- Bi2SrO6 (space group P-31m): SevenNet-0+D3(BJ) (machine-learned potential) mean atomic volume 16 Å3/atom; vs experiment: volume = 15.77 Å³/atom (diffraction)
- Zn2CdMg5O8 (space group P4/mmm), P = 10 GPa: evGW@r²SCAN calculated electronic band gap 3.4 eV
- ZnSc2O4 (space group R3m): r²SCAN mean atomic volume 12 Å3/atom
- PbOsNbLi (space group F-43m): M11 calculated minimum direct band gap 5.937 eV